formula & space group & case & functional & result & experiment \\
\hline
cristobalite-type BPO4 & I-4 & at 1.5 GPa & DFT (PBEsol) & a 4.329 Å; lattice parameter c 6.661 Å; density ρ 2.814 g/cm3; average nearest-neighbor distance ⟨d_NN⟩ 1.476 Å; shortest P–neighbor distance in the first coordination shell 1.537 Å; d_max from P to its first coordination shell 1.537 Å & BPO4 (I-4) at ambient pressure: a = 4.345, c = 6.641 Å (powder, 295 K, X-ray diffraction); BPO4 (tetragonal, I-4): density = 2.807 g/cm³ (X-ray density, hydrothermally grown) \\
alpha-Ti & P63/mmc & at 3 GPa & DFT (PBEsol) & a 2.878 Å; lattice parameter c 4.551 Å; density ρ 4.869 g/cm3; average nearest-neighbor distance ⟨d_NN⟩ 2.818 Å; shortest Ti–neighbor distance in the first coordination shell 2.818 Å; d_max from Ti to its first coordination shell 2.878 Å & Ti (hcp (α), P63/mmc) at ambient pressure: a = 2.95, c = 4.68 Å (293 K, X-ray diffraction); Ti (hex, P63/mmc) at ambient pressure: density = 4.51 g/cm³ \\
rock salt potassium bromide & - & - & DFT (PBEsol) & a 6.528 Å; density ρ 2.841 g/cm3; average nearest-neighbor distance ⟨d_NN⟩ 3.264 Å; average distance between K and its 6 nearest neighbours 3.264 Å & a = 6.598 Å (fcc, 298 K), density = 2.74 g/cm³ (cubic, single crystal, 298 K) \\
anti-CdCl2-type diyttrium carbide & - & - & DFT (r2SCAN) & a 3.618 Å; lattice parameter c 18.39 Å; density ρ 4.536 g/cm3; average nearest-neighbor distance ⟨d_NN⟩ 2.486 Å & a = 3.617, c = 17.96 Å (anti-CdCl2 type) \\
CaCu5-type Cu5Y & P6/mmm & - & DFT (PBEsol) & a 4.959 Å; lattice parameter c 4.021 Å; density ρ 7.885 g/cm3; average nearest-neighbor distance ⟨d_NN⟩ 2.534 Å & a = 4.984, c = 4.117 Å (diffraction) \\
hcp Mg & P63/mmc & at 2 GPa & DFT (PBEsol) & a 3.121 Å; lattice parameter c 5.081 Å; density ρ 1.883 g/cm3; average nearest-neighbor distance ⟨d_NN⟩ 3.115 Å; shortest Mg–neighbor distance in the first coordination shell 3.115 Å; d_max from Mg to its first coordination shell 3.121 Å & Mg (P63/mmc) at ambient pressure: density = 1.738 g/cm³ (near STP); Mg (hcp, P63/mmc) at ambient pressure: a = 3.209, c = 5.21 Å (298 K) \\
C4HfNb2Ta & P4/mmm & - & DFT (PBEsol) & a 4.481 Å; lattice parameter c 4.484 Å; density ρ 10.94 g/cm3; average nearest-neighbor distance ⟨d_NN⟩ 2.241 Å & - \\
B1 zirconium nitride & - & - & DFT (PBEsol) & a 4.555 Å; density ρ 7.398 g/cm3; average nearest-neighbor distance ⟨d_NN⟩ 2.277 Å; average distance between Zr and its 6 nearest neighbours 2.277 Å & a = 4.577 Å (fcc), density = 7.32 g/cm³ (fcc) \\